Calculated properties

With DFT-PBEsol, we obtain for VNbCN (I41md) a volume per atom of 10 Å3/atom.
Calculations on cubic HfFeIrIn intermetallic (F-43m) (+2.4% (110) biaxial strain) with AM05 yield a density of states within about 0.2 eV of the Fermi energy of 0.319 states/eV per atom and a Fermi velocity averaged over the Fermi surface of 2.340 10⁵ m/s.
Calculations on trigonal strontium calcium arsenide SrCa2As2 (P-3m1) with PET-OMat-S+D3(BJ) (machine-learned potential) yield a compression modulus of 39 GPa.
With HISS, we obtain for MoP2 (C2/m) (-1.5% biaxial strain in the (001) plane) a theoretical energy gap of 0.0 eV. Measurements on unstrained MoP2 (orthorhombic Cmc21) find a band gap of 0 eV (metallic, no gap).
Calculations on tetragonal Li2Na2SeTe (P4mm) with DFT-r2SCAN (remark: doubtful) yield a mh* (harmonic average over directions) of 0.628 m₀.
Calculations on cubic MgTiCu2 intermetallic (Fm-3m) with PET-OMAD-S (machine-learned potential) yield a Voigt–Reuss–Hill shear modulus of 53.08 GPa, a polycrystalline Young's modulus (Hill) of 136.8 GPa, an elastic stiffness coefficient c11 of 144.0 GPa, an elastic stiffness coefficient c12 of 89.39 GPa, an elastic stiffness coefficient c44 of 82.64 GPa and a VRH Poisson's ratio of 0.288.
Calculations on La4Ni2Zn2BC (I4/mmm) with DFT-r2SCAN yield a lowest optical phonon frequency at Γ (imaginary shown as negative) of 24.00 cm-1.
Calculations on Ag8TeF6 (R-3) with SevenNet-0 (machine-learned potential) yield a lowest optical phonon frequency at Γ (imaginary shown as negative) of 14.77 cm-1.
With DFT-r2SCAN, we obtain for orthorhombic MgSSe3Zn3 (Pmm2) (remark: without LO-TO splitting) a highest-frequency Γ mode without LO–TO splitting of 312 cm-1.
With DFT-r2SCAN, we obtain for hexagonal Pt5Sn intermetallic (P-62m) a volumetric mass density of 18.93 g/cm³, an average nearest-neighbor distance ⟨dNN⟩ of 2.789 Å, a lattice parameter a of 4.860 Å, a lattice parameter c of 4.693 Å and a Sn-site bond length averaged over the 12 nearest neighbours of 2.840 Å.
Calculations on Ba2CaS3 (Immm) with DFT-PBEsol yield a compression modulus of 49 GPa.
With HSE12s+SOC, we obtain for trigonal platinum titanium niobium sulfide PtTiNb2S8 (P3m1) ((0001)-plane biaxial strain: +2.4%, cell clamped out of plane) a density of states within about 0.4 eV of the Fermi energy of 0.336 states/eV per atom.
Calculations on tetragonal magnesium cadmium zinc sulfide MgCdZn2S4 (I-42m) (+1.5% [110] uniaxial strain) with DFT-PBEsol yield a theoretical minimum direct band gap of 1.959 eV.
With SevenNet-l3i5 (machine-learned potential), we obtain for CdSc2O4 (P-42m) a lowest optical phonon frequency at Γ (imaginary shown as negative) of 106.1 cm-1.
With DFT-PBEsol, we obtain for tetragonal ZrTi2CuCd2 intermetallic (I4/mmm) a volume per atom of 17 Å3/atom.
Calculations on rhombohedral cadmium zinc gallium oxide CdZnGa4O8 (R3m) with DFT (LDA) (remark: doubtful) yield a mh* (harmonic average over directions) of 2.283 m₀.
With DFT-r2SCAN, we obtain for orthorhombic MgCuAl intermetallic (Imma) an electrical resistivity at 300 K of 6 μΩ·cm.
With HISS, we obtain for monoclinic TiTaAl2 intermetallic (P2/m) a theoretical energy gap of 0.0 eV.
Calculations on trigonal titanium niobium aluminum carbide Ti3NbAl2C2 (P3m1) with DFT-PBEsol yield a density of states within about 0.2 eV of the Fermi energy of 0.367 states/eV per atom.
Calculations on cubic SrAg5 intermetallic (F-43m) (constrained to the LaAg5 lattice) with DFT-PBEsol yield an electrical resistivity at 300 K of 15 μΩ·cm.
With DFT-PBEsol, we obtain for rhombohedral FSiSr (R-3m) a me* of 0.29 m₀.
With DFT-HSE06, we obtain for Sr2SnO4 (P21/m) (on the lattice of Sr2GeO4) a theoretical minimum direct band gap of 4.438 eV. Experiment gives unstrained Sr2SnO4 (Cmce) an optical gap of 4.6 eV (roughly, at an unstated temperature, by optical absorption).
With WC, we obtain for orthorhombic magnesium silicide MgSi (Pnma) a density of states within about 0.4 eV of the Fermi energy of 0.296 states/eV per atom.
Calculations on tetragonal BaPdGa intermetallic (P4/nmm) with DFT-r2SCAN (remark: without LO-TO splitting) yield a highest-frequency Γ mode without LO–TO splitting of 176 cm-1.